First-principles data

Sr2Mg2CuP3 (space group #194)
functional: DFT (r2SCAN)
theoretical Eg: 0.8 eV

TlBi(IO3)4 (space group #18)
functional: hybrid DFT (HSE06)
theoretical Eg: 3.1 eV

LiBaInAs2 (space group #14)
functional: hybrid DFT (HSE06)
theoretical Eg: 1.5 eV

InPS4 (space group I-4)
functional: hybrid DFT (HSE06)
theoretical Eg: 3.3 eV
expt.: band gap = 3.44 eV

AgIn2Se3I (space group #1)
functional: hybrid DFT (HSE06)
theoretical Eg: 1.8 eV

LaAlO3 (space group #74)
functional: DD-r²SCANH with spin-orbit coupling
theoretical Eg: 6.1 eV
expt.: LaAlO3 (R-3c): band gap = 5.6 eV (single crystal, optical measurement)

SrTeO3 (space group #11)
functional: hybrid DFT (HSE06)
theoretical Eg: 3.1 eV

spinel MgSc2Se4 (space group Fd-3m)
functional: hybrid DFT (HSE06)
theoretical Eg: 2.0 eV
expt.: band gap = 2.3 eV (powder, optical absorption)

Ba2HgAs2 (space group Pmm2)
functional: hybrid DFT (HSE06)
theoretical Eg: 0.4 eV

Ca3Ta4O12F2 (space group #166)
functional: hybrid DFT (HSE06)
theoretical Eg: 5.1 eV

ZrTc2Sn (space group #225)
functional: DFT (PBE)
theoretical Eg: 0.0 eV

PbPdF4 (space group #140)
functional: DFT (r2SCAN)
theoretical Eg: 1.4 eV

Na7InS3 (space group P-3m1)
functional: r²SCAN+rVV10
theoretical Eg: 0.0 eV

KSCl5 (space group #5)
functional: hybrid DFT (HSE06)
theoretical Eg: 2.3 eV

Heusler Cu2MnSn
functional: DFT (r2SCAN)
theoretical Eg: 0.0 eV

FeAsSe (space group #14)
functional: hybrid DFT (HSE06)
theoretical Eg: 1.7 eV
expt.: band gap = 0.6 eV (arsenopyrite type, ceramic, thermal gap, from resistivity at 600-900 K, resistivity vs temperature)

RbCuSe (space group #194)
functional: hybrid DFT (HSE06)
theoretical Eg: 1.3 eV

LaI (space group #166)
functional: r²SCAN+rVV10
theoretical Eg: 0.0 eV

Pb4PdSe4 (space group P-43m)
functional: hybrid DFT (HSE06)
theoretical Eg: 0.0 eV

hexagonal Rb3Bi (space group #194)
functional: r²SCAN+rVV10
theoretical Eg: 0.2 eV

Mg2PbP2 (space group #164)
functional: hybrid DFT (HSE06)
theoretical Eg: 0.9 eV

Y2CBr2 (space group #166)
functional: rev-vdW-DF2
theoretical Eg: 0.8 eV

WB2O6 (space group #8)
functional: DFT (r2SCAN)
theoretical Eg: 3.5 eV

Tl3SbS3 (space group #160)
functional: hybrid DFT (HSE06)
theoretical Eg: 2.0 eV
expt.: band gap = 1.78 eV (optical spectroscopy)

Hf2O (space group #58)
functional: DFT (r2SCAN)
theoretical Eg: 0.0 eV

NaSbI4 (space group #12)
functional: hybrid DFT (HSE06)
theoretical Eg: 2.0 eV

KBi3O6 (space group #146)
functional: hybrid DFT (HSE06)
theoretical Eg: 1.7 eV

InOI (space group #63)
functional: HSE06 with spin-orbit coupling
theoretical Eg: 1.9 eV

TaNbS (space group #129)
functional: vdW-DF-cx
theoretical Eg: 0.0 eV

RbAsH2 (space group #5)
functional: DD-r²SCANH with spin-orbit coupling
theoretical Eg: 4.1 eV

Hg2GeO4 (space group #70)
functional: DD-r²SCANH with spin-orbit coupling
theoretical Eg: 3.2 eV

C3N4 (space group #63)
functional: hybrid DFT (HSE06)
theoretical Eg: 2.5 eV